At the HSEsol level, Al substituting for Ge (site 2 of 2) in trigonal GeSi2 in No. 156 (1 in every 8 substituted) shows a theoretical widest gap near the Fermi level of 0.788 eV and a theoretical gap between filled and empty levels of 0.000 eV.
According to DFT (PBEsol), rhombohedral Ca3CoTiO6 in No. 167 has a theoretical band gap of 0.0 eV.
At the SCAN level, tetragonal Ba2ZrSnO6 in No. 123 shows a theoretical widest gap near the Fermi level of 2.857 eV and a theoretical gap between filled and empty levels of 2.857 eV. In experiments on BaZr0.5Sn0.5O3 (alloy, Pm-3m), the band gap is 4.2 eV (UV-vis diffuse reflectance at room temperature).
At the DFT (PBEsol) level, As substituting for Te (6-fold site) in a sheet of Sb2SeTe2 (with 7.14% arsenic) (remark: doubtful) shows a work function of 5.4 eV.
According to DFT-LDA, the (010) surface of AlGa5As6 in Cm (18.3 Å film) (remark: doubtful: it includes the strain energy of another functional's geometry) has a surface energy of 0.8 J/m2.
At the DFT (PBEsol) level, a neutral In-on-Al antisite (site 1 of 2) in In2GaAl2P5 in Cm (30-atom cell) shows a theoretical widest gap near the Fermi level of 1.072 eV and a theoretical gap between filled and empty levels of 1.072 eV.
At the HSEsol level, a two-dimensional (2D) nanosheet of 1T-tin(IV) selenide in No. 164 (2L) shows a theoretical band gap of 1.3 eV. In the lab, bulk SnSe2 (CdI2 type (C6), P-3m1) shows a band gap of 1.0 eV (indirect).
According to HSE06@PBE, theta-aluminum oxide in No. 12 has a theoretical band gap of 6.7 eV. Measurements on it find a band gap of 7.4 eV (θ).
At the DFT (PBE) level, tetragonal MgPd5P in No. 123 (remark: doubtful) shows a density of states within about 0.4 eV of the Fermi level of 0.320 states/eV per atom.
At the PBE+D3(BJ) level, Sb substituting for Te (next to 3 Mo) in trigonal WMoSe3Te in No. 156 (1 in every 6 substituted) (remark: doubtful) shows a net spin moment of the cell of 0.371 μB and a largest spin moment on one atom of 0.055 μB.
According to DFT (PBEsol), a neutral vacancy on the P sublattice (next to 2 Ga and 2 In) in orthorhombic InGa3P2As2 in No. 25 (+1% biaxial strain in the (001) plane ({001} in the parent tetragonal cell), 32-atom supercell, referenced to the pure elements) has a defect formation energy of 2.7 eV.
According to SevenNet-l3i5 (machine-learned potential), orthorhombic MnCoB2 in No. 31 (remark: without LO-TO splitting) has a top optical phonon of 647 cm-1.
At the rigid-ion Morse (force field) level, the (001) surface of GeO2 in I41/amd (4.6 Å film) shows a surface energy of 1.6 J/m2.
According to PBE+D3(BJ), a neutral Se vacancy (3-fold site) in Sb4Se3Te3 in P-1 (30-atom cell, from the pure elements) has a defect formation energy of 1.6 eV.
At the PET-OMat-S (machine-learned potential) level, orthorhombic Hg2SeTe(010) surface in No. 26 (film thickness 7.7 Å) shows a surface energy of 0.1 J/m2.
According to DFT (PBEsol), the (100) surface of LiCuS2 in Pnnm (5.8 Å film) has a theoretical band gap of 0.9 eV.
According to PET-MAD-S 1.6 (machine-learned potential), rhombohedral GaAlO3(11-20) surface in No. 148 (film thickness 7.3 Å) has a surface energy of 1.9 J/m2.
According to DFT-LDA, a neutral vacancy on the K sublattice in tetragonal KLaTi2O6 in No. 123 (40-site supercell) (remark: doubtful) has a net spin moment of the cell of 0.199 μB and a largest spin moment on one atom of 0.017 μB.
At the DFT (PBE) level, Pb substituting for Na in sulphohalite (Na6S2O8FCl) (1 in every 12 substituted) (remark: doubtful) shows a theoretical widest gap near the Fermi level of 3.625 eV.
According to DFT (PBE), Al substituting for Sn in SnGe7 in Amm2 (1 in 4) has a density of states within about 0.4 eV of the Fermi level of 0.121 states/eV per atom.
According to DFT-LDA, a two-dimensional (2D) nanosheet of trigonal HfO2 (hafnia) in No. 164 (3L) has an ionization energy of 8.1 eV.
At the LDA+U level, a neutral Si-on-Co antisite in B20 CoSi in P213 (32-atom cell) shows a theoretical gap between filled and empty levels of 0.000 eV.
At the DFT-LDA level, orthorhombic Fe3CoB2(110) surface in No. 42 (film thickness 3.5 Å) shows a net moment of 1.2 μB/atom.
According to MACE-MPA-0 (machine-learned potential), orthorhombic CoNiGeSi in No. 26 has a volume of 13 Å³/atom.